Relaxed structures from a DFT study of interstitial Pd in GeSi (F-43m)

They can include metastable forms and reference structures, such as a clean host or a free molecule. Learned potentials proposed many of the starting structures, and made any amorphous part.

A periodic cell (Ge27PdSi27, charge +2), relaxed in r2SCAN:
55
Lattice="-8.3202 0 8.3202 0 8.3202 8.3202 -8.3202 8.3202 0" pbc="T T T"
Ge -2.798 2.818 0.04
Ge -8.294 5.695 2.706
Ge -2.777 0.043 2.774
Ge -5.549 2.818 2.774
Si -4.16 4.183 4.162
Si -6.919 6.977 4.172
Si -9.713 9.728 4.164
Ge -5.55 0.042 5.546
Ge -8.283 2.816 5.526
Ge -2.781 2.797 5.542
Ge -5.548 5.574 5.539
Ge -0.024 5.562 5.543
Ge -11.085 5.686 5.55
Ge -8.334 8.347 5.545
Ge -2.791 8.308 5.532
Ge -5.67 11.132 5.608
Si -6.924 4.186 6.931
Si -4.168 6.936 6.935
Si -12.479 9.728 6.93
Si -9.713 12.483 6.929
Si -9.672 6.934 6.973
Si -6.945 9.647 6.983
Ge -5.549 2.803 8.305
Ge -8.295 5.553 8.347
Ge -2.778 5.562 8.3
Ge -13.935 5.693 8.343
Ge -11.097 8.347 8.308
Ge -8.322 11.121 8.322
Ge -5.521 8.316 8.357
Si -9.712 4.187 9.719
Si -6.907 6.921 9.736
Si -12.472 6.975 9.721
Si -9.663 9.649 9.701
Si -4.169 9.73 9.728
Si -15.299 9.752 9.665
Si -12.487 12.499 9.681
Si -6.94 12.498 9.702
Si -9.746 15.315 9.654
Ge -13.914 8.384 11.045
Ge -11.032 11.137 10.973
Ge -8.338 2.804 11.093
Ge -11.105 5.575 11.094
Ge -8.286 8.317 11.121
Ge -13.844 13.862 11.119
Si -9.585 12.52 12.392
Si -9.708 6.937 12.473
Si -12.507 9.651 12.46
Si -6.914 9.731 12.474
Si -15.282 12.5 12.476
Si -12.493 15.291 12.47
Pd -11.527 11.574 13.437
Si -9.776 9.789 15.188
Si -15.311 15.315 15.216
Si -12.574 12.514 15.376
Ge -8.379 8.41 16.584
